Simulation summary

rev-vdW-DF2 gives WRe3STe7 in Pm a mean atomic volume of 25 Å^3/atom.

EAM (force field) gives Fe2Co2Au3 in I4mm (remark: doubtful: it relaxed to a cell whose proportions differ from the given one's by over 8%) a mean atomic volume of 14 Å^3/atom.

GFN1-xTB (tight binding) gives Al5P2As3 in I-4m2 (-1% strain applied along the [100] axis) a mean atomic volume of 21 Å^3/atom.

MACE-MPA-0 (machine-learned potential) predicts that CuFe in P-6m2 has a mean atomic volume of 12 Å^3/atom.

SevenNet-0 (machine-learned potential) predicts that Ge3Si3N8 in C2 (+0.8% equibiaxial strain in (001)) has a mean atomic volume of 11 Å^3/atom.

PET-OMAD-S (machine-learned potential) gives sphalerite zinc telluride a mean atomic volume of 28 Å^3/atom. When it is measured, the volume is 28.22 Å³/atom (diffraction).

GFN1-xTB (tight binding) predicts that Al4PAs2Sb in Cm has a mean atomic volume of 22 Å^3/atom.

SevenNet-l3i5 (machine-learned potential) gives palladium (Pd) in Fm-3m (under 2.5 GPa pressure) a mean atomic volume of 15 Å^3/atom. Experimentally, Pd (Fm-3m) at ambient pressure has a volume of 14.71 Å³/atom (diffraction).

PBEsol gives LiAuS2 in Pnnm a mean atomic volume of 19 Å^3/atom.

PBEsol gives Si3C in P-4m2 (+3.6% biaxial strain in the (001) plane) a mean atomic volume of 15 Å^3/atom.

PBEsol predicts that Ni2ZnHgSb4 in P-3m1 has a mean atomic volume of 21 Å^3/atom.

PET-MAD-S 1.6 (machine-learned potential) gives Zr2Ti3N5 in I4/mmm (+1.5% equibiaxial strain in (001)) a mean atomic volume of 11 Å^3/atom.